Calculated properties

We ran r²SCAN on MgB12H10 (Imma, no. 74) and found that its average volume per atom is 13 Å^3/atom. When NiZnO2 (Fd-3m, no. 227) is calculated with r2SCAN+U, the average volume per atom is 9 Å^3/atom. We ran r2SCAN+rVV10 on CdHg2I4 (I-42m, no. 121) and found that its average volume per atom is 45 Å^3/atom. When HfInBiSe (Cmm2) is calculated with r2SCAN+rVV10, the average volume per atom is 25 Å^3/atom. We ran r²SCAN on Al8Ru2Cr3 (I-43m, no. 217) and found that its average volume per atom is 15 Å^3/atom. We ran HSE on ReTaBaNaO6 (P4/nmm, no. 129) and found that its average volume per atom is 13 Å^3/atom. We ran r2SCAN+U on VZn3O5 (P-1, no. 2) and found that its average volume per atom is 12 Å^3/atom. In experiments on W2Hf (Fd-3m), the volume is 18.28 Å³/atom (diffraction). We ran r²SCAN on W2Hf (P63/mmc, no. 194) (spin-unpolarized) and found that its average volume per atom is 18 Å^3/atom. We ran r²SCAN on TiGa2O2 (P2/m, no. 10) and found that its average volume per atom is 15 Å^3/atom. We ran r²SCAN on CuAl3O6 (Ia-3) and found that its average volume per atom is 9 Å^3/atom. We ran r2SCAN+U+rVV10 on Mo2OBr2 (C2/m, no. 12) and found that its average volume per atom is 23 Å^3/atom. When Cr4NbC3 (R-3m, no. 166) is calculated with r²SCAN, the average volume per atom is 11 Å^3/atom.